Calculations on a (112̄0)-oriented surface of magnesium silicon nitride [P3m1] (thickness t = 4.7 Å) with DFT-PBE yield a conduction band minimum below the vacuum level of 3.62 eV.

Calculations on a free-standing 2D crystal of HfTiS₄ with DFT-PBE yield an IP of 6.12 eV.

With PBE+D4, we obtain for a neutral H interstitial in trigonal Se [P3221] (27-atom cell) a computed gap between the highest occupied and lowest unoccupied levels of 0.000 eV.

With DFT-PBEsol, we obtain for CaMgCo₄S₈ [F4̄3m] a conduction-band effective mass of 0.41 m_e.

Calculations on a free-standing 2D crystal of Sn₂Ge₂Se₃S with DFT-PBEsol (remark: doubtful: it includes the strain energy of another functional's geometry) yield a mixing enthalpy ΔH_mix with respect to SnGeSe₂ and SnGeS₂ in the same 2D structure of -5.261 meV/atom.

Calculations on MgZn₃Si₄N₈ [P1] with PET-OMAD-S (machine-learned potential) yield an isotropic shear modulus μ (Hill approximation) of 111.8 GPa, a VRH Young's modulus of 281.1 GPa, a highest Gamma-point phonon wavenumber of the calculated cell of 922.8 cm^-1, a MgSiN₂–ZnSiN₂ mixing energy (Pna21 endmembers as reference) of -1.161 meV/atom, a Poisson's ratio from the Hill-averaged bulk and shear moduli of 0.257 and an aggregate compressional wave velocity VP of 8.765 km s⁻¹.

Calculations on HgZnSeTe [P3m1] with DFT (r2SCAN) (remark: doubtful: the gap is so narrow that the bands may be inverted) yield a hole effective mass (harmonic mean over directions) of 0.086 m_e.

Calculations on the (001) surface of rock-salt YS [Fm-3m] (16.4 Å film) with DFT-PBEsol yield an E_surf of 0.70 J m-2.

Calculations on palladium with DFT (r2SCAN) yield an isotropic shear modulus μ (Hill approximation) of 37.95 GPa, a VRH Young's modulus of 106.6 GPa, a second-order elastic constant C11 of 213.0 GPa, a second-order elastic constant C12 of 174.1 GPa, a second-order elastic constant C44 of 59.24 GPa and a Poisson's ratio from the Hill-averaged bulk and shear moduli of 0.405. Experiment gives it a shear modulus of 44.1 GPa (polycrystal, 293 K), a Young's modulus of 117 GPa (99.5% purity), a C11 of 227 GPa (fcc, 300 K), a C12 of 171 GPa (fcc, single crystal), a C44 of 71.37 GPa (single crystal, 293 K, ultrasonic) and a Poisson's ratio of 0.39 (polycrystal, 295 K).

With LAK, we obtain for Mg₃Cd₃Se₄S₂ [Cm] a computed electronic band gap of 2.30 eV.

Calculations on a (100)-oriented surface of gallium(III) phosphate [I4̄] (thickness t = 7.5 Å) with DFT-PBE yield a computed Eg^dir of 3.035 eV. Experiment gives bulk GaPO4 (P3121) a band gap of 7.1 eV.

With DFT-PBEsol, we obtain for a (110)-oriented surface of tantalum heminitride [I4₁/amd] (thickness t = 4.6 Å) a computed electronic band gap of 0.00 eV. Experiment gives bulk Ta2N (hexagonal, P63/mmc) a band gap of 0 eV (metallic, no gap).

With DFT-PBE, we obtain for In₂AlGaO₆ [Cm] a conduction-band effective mass of 0.24 m_e.

Calculations on the neutral point defect Oᵢ in hafnium(IV) silicate [Cmmm] (24-atom cell, μi = μi(pure element)) with DFT-PBEsol yield a formation energy of 2.48 eV.

With PET-OMAD-S+D3(BJ) (machine-learned potential), we obtain for Sn3GeS7Se [P3m1] an isotropic shear modulus μ (Hill approximation) of 25.77 GPa, a VRH Young's modulus of 65.22 GPa, a second-order elastic constant C11 of 129.3 GPa, a second-order elastic constant C12 of 42.65 GPa, a second-order elastic constant C13 of 23.51 GPa and a second-order elastic constant C33 of 44.20 GPa.

Calculations on a (100)-oriented surface of titanium(IV) oxide(B) (thickness t = 11.5 Å) with DFT (r2SCAN) yield a conduction band minimum below the vacuum level of 4.61 eV. Measurements on TiO2 (rutile, P42/mnm) find an electron affinity of 3.9 eV (approximate).

Calculations on a (110)-oriented surface of IrRhNiAl₃ [P4mm] (thickness t = 6.3 Å) with PET-OMat-S (machine-learned potential) yield an E_surf of 1.67 J m-2.

With DFT-PBE, we obtain for a (100)-oriented surface of copper antimony disulphide [Pmn2₁] (thickness t = 3.9 Å) (remark: doubtful) a work function of 4.35 eV. In experiments on CuSbS2 (Pnma), the work function is 4.86 eV (UPS).

Calculations on a neutral Y-on-Ta antisite (site 2 of 2) in YScTa2O8 [P2] (24-atom cell) with vdW-DF-cx yield a computed largest spacing between adjacent energy levels near the Fermi level of 3.865 eV and a computed gap between the highest occupied and lowest unoccupied levels of 0.000 eV.

With MACE-MPA-0 (machine-learned potential), we obtain for NaLiO4 [P2/m] a lowest zone-centre optic mode frequency (negative when imaginary) of 93.15 cm^-1.

With PBE+D3(BJ), we obtain for As substituting for S (next to 3 Mo) in TaMoS2Se2 [P3m1] (under -1.5% of biaxial strain in the (0001) plane, 1 in 8) (remark: doubtful) a DOS near EF (about ±0.4 eV) of 0.494 states/eV per atom.

Calculations on Ti2VFe3 [P-3m1] with DFT-PBE (remark: doubtful: it includes the strain energy of another functional's geometry) yield a TiFe–VFe mixing energy (Pm3̄m endmembers as reference) of 15.75 meV/atom.

With DFT-PBEsol, we obtain for a (010)-oriented surface of TiIrO₄ [P2₁/c] (thickness t = 9.2 Å) a ⟨dNN⟩ of 1.873 angstrom, a film thickness measured between the outermost atomic centers of 9.009 angstrom and a minimum nearest-neighbour distance of 1.804 angstrom.

Calculations on β-niobium subnitride with DFT (LDA) yield a DOS near EF (about ±0.4 eV) of 0.417 states/eV per atom.

Calculations on Mg₂SnS₃ [Immm] with DFT-PBEsol yield a shear sound speed (polycrystalline) of 3.213 km s⁻¹ and an elastic Debye temperature θD of 393.2 K.

Calculations on a (112̄0)-oriented surface of ZrSiC₂ [P6₃mc] (thickness t = 8.2 Å) with DFT-PBEsol yield a computed Eg^dir of 0.944 eV.

With HSE06@PBE, we obtain for BiSbS₃ [C2/m] a computed Eg^dir of 1.127 eV.

With PET-OMat-S (machine-learned potential), we obtain for MgP₂TiS₆ [C2] (remark: not the ground state; doubtful: it includes the strain energy of another functional's geometry) a formation energy per atom of -0.68 eV atom⁻¹.

With PBE+D4, we obtain for In₂GaAl₃As₆ [C2/m] a DOS near EF (about ±0.4 eV) of 0.385 states/eV per atom.

Calculations on the (001) surface of orthorhombic PtSi [Pnma] (12.0 Å film) with DFT-PBE yield a DOS near EF (about ±0.2 eV) of 0.298 states/eV per atom.

Calculations on Ta₆CN₂ [P3̄1m] with DFT (r2SCAN) yield a cell volume per atom of 13.5 Å3/atom.

With MACE-MPA-0 (machine-learned potential), we obtain for Cd₂Hg₃Se₂Te₃ [Imm2] a lowest zone-centre optic mode frequency (negative when imaginary) of 21.76 cm^-1.